compound  space group  system  method  remark  volume [Å³ per atom]  observed
AuAgNa₂Se₂  P6̄m2, hexagonal  -  DFT (LDA)  -  21  -
AlNiCoNb  F4̄3m, cubic  under an applied pressure of 1.5 GPa  optB86b-vdW  -  13  -
half-Heusler NiZrGe  -  +3% biaxial strain parallel to (001)  SG4  -  17  -
LiFeF4  Cmmm  -0.8% uniaxial strain along [100]  r2SCANh  -  11  -
cubic Cu₃N  -  +2.25% biaxial strain parallel to (001)  PBEsol+D3(BJ)  -  14  unstrained Cu3N (Pm-3m): volume 13.87 Å³/atom (diffraction)
BN  P6₃/mmc, hexagonal  starting from the NiAs-type structure  GFN1-xTB (tight binding)  -  6  BN (F-43m): volume 5.91 Å³/atom (diffraction)
HgSnSe  Cmme  -  r2SCAN+SOC  -  27  -
In₃La₂Ge  Pmm2, orthorhombic  -  PET-MAD-S 1.6 (machine-learned potential)  -  27  -
ordered AgCl₀.₇₅Br₀.₂₅  Pm3̄m, cubic  -  vdW-DF-cx  -  21  -
Bi₃Al₃K₂CsH₃  R3, rhombohedral  -  SevenNet-l3i5 (machine-learned potential)  -  29  -
VMo₂C  P6₃/mmc, hexagonal  -  r2SCAN+D3(BJ)  -  13  -
MnNb₄  I4/m, tetragonal  -  r2SCAN+rVV10  -  16  -
Zr₂HfSeS₅  Cm, monoclinic  -  HSE06+D3  -  24  -
In₂Pd  I4/mcm, tetragonal  -1.6% biaxial strain parallel to (100)  MACE-MPA-0 (machine-learned potential)  -  21  -
NiTe₂  Pa3̄, cubic  -  WC  -  21  NiTe2 (P-3m1): volume 22.94 Å³/atom (diffraction)
Cd₄BeS₂Te₃  R3m, rhombohedral  -  LDA+U  -  27  -
In3PAs2  Imm2  -  GFN1-xTB (tight binding)  -  28  -
ZnAu₂SiS₂Se₂  C2, monoclinic  -  DFT (r2SCAN)  -  22  -
In3GaSe2S2  R3m  +2% biaxial strain in the (0001) plane  HSE06+D3(BJ)  -  26  -
C₂BiO₃  C2/m, monoclinic  -2.4% biaxial strain parallel to (100)  MACE-MPA-0+D3(BJ) (machine-learned potential)  -  14  -
Rh3Ag2Sb  P-3m1  +2.4% biaxial strain in the (0001) plane  r2SCAN+SOC  -  16  -
ordered Sr₂LaAl₀.₅In₀.₅O  I4/mmm, tetragonal  -  DFT (r2SCAN)  -  27  -
MgCu2Ga  P4/mmm  -  DFT (r2SCAN)  -  14  -
Sc₂CCl₂  R3̄m, rhombohedral  -  rVV10  doubtful: it relaxed to a cell whose proportions differ from the given one's by over 8%  18  -